| formula | space group | method | remark | ΔE$_f$ [eV per atom] | measured |
|---|---|---|---|---|---|
| trigonal MoSSe | P$\bar{3}$m1, #164 | DFT-PBEsol | doubtful: it includes the strain energy of another functional's geometry | -0.84 | - |
| ε-H$_2$Ti | I4/mmm, #139 | DFT-PBE | doubtful: it includes the strain energy of another functional's geometry | -0.49 | formation enthalpy -144 kJ/mol, or -0.499 eV per atom (the most negative of five values that differ by 15%) |